First-principles data

Crystal, Symmetry, System, Method, Remark, Bulk modulus [GPa], experiment
Co-Pt compound CoPt3, Pm-3m, -, HSEsol, -, 252, -
skutterudite cobalt triarsenide, -, -, RPBE, -, 106, bulk modulus 101 GPa (skutterudite)
cadmium silicon phosphide chalcopyrite, -, at the r²SCAN equilibrium geometry, "AFQMC, under hydrostatic pressure", "in a supercell of 8 atoms, carried to the infinite crystal by the RPA", 89, bulk modulus 97 GPa (chalcopyrite)
cubic nickel disulfide, -, -, "PET-OMat, Reuss's bound at 300 K, on a structure that the potential relaxed and DFT didn't", -, 87, "bulk modulus 109 GPa (vaesite, linear P-V fit to 4 GPa, static compression)"
Mn2SiO4, Pnma, -, r²SCAN+D4, -, 133, "bulk modulus 128.9 GPa (300 K, adiabatic, isotropic average)"
YAG (YAG), -, -, rVV10, -, 172, bulk modulus 178.2 GPa (ceramic)
gadolinium calcium oxyborate, Cm, -, HSEsol, -, 111, -
barium manganese fluoride, Cmc21, -, "PBE+U, Reuss's bound, as under hydrostatic pressure", -, 49, -
barium ruthenium oxide (Ba4Ru3O10), Cmce, -, vdW-DF3-opt2, -, 110, bulk modulus 113.3 GPa (X-ray diffraction to 5.4 GPa)
gallium antimonide-I, -, -, "PET-MAD, Reuss's bound at 300 K, on a structure that the potential relaxed and DFT didn't", -, 47, bulk modulus 56.3 GPa (zincblende)
monoclinic zirconium dioxide, P21/c, -, DFT-PBEsol, -, 183, "bulk modulus 210 GPa (ZrO2 type, 7-coordinated)"
chalcopyrite zinc tin arsenide, -, -, revPBE, -, 49, -
cubic Hf3N4, I-43d, -, vdW-DF3-opt2, -, 251, bulk modulus 227 GPa (cubic (c-Hf3N4))
palmierite-type strontium phosphate, -, -, "PET-OMat, Reuss's bound at 300 K, on a structure that the potential relaxed and DFT didn't", -, 74, "bulk modulus 89.5 GPa (powder, room-temperature synchrotron XRD in multianvil press to 20 GPa)"
schreibersite (triiron phosphide), -, -, revPBE, -, 169, "bulk modulus 159 GPa (tetragonal schreibersite, powder, 300 K, synchrotron X-ray diffraction in diamond anvil cell)"
PbFeO(BO3), Pnma, -, "PBE, Reuss's bound, as under hydrostatic pressure", -, 28, -
Bi2Ge3O9, P63/m, -, revTPSS, -, 44, -
Ca2CuO3, Immm, -, r²SCAN+U, -, 125, -
CsCl-type CsBr, Pm-3m, -, "PBEsol, Reuss's bound at 300 K, on the crystal relaxed again in that", -, 12, "bulk modulus 15.9 GPa (single crystal, 260 K, from single-crystal elastic constants)"
L12 Cu3Au, Pm-3m, -, DFT-r2SCAN, -, 161, bulk modulus 152 GPa
BaMn2P2, I4/mmm, -, DFT-PBE, -, 54, -
strontianite (SrCO3), Pnma, -, AM05, -, 58, "bulk modulus 62 GPa (powder, high-pressure X-ray diffraction)"
alpha-iron(III) oxide, -, -, r²SCANh, -, 223, "bulk modulus 207 GPa (corundum type (alpha), single crystal, single-crystal XRD compression)"
monoclinic gallium(III) oxide, -, -, DFT-HSE06, -, 181, bulk modulus 202 GPa (β)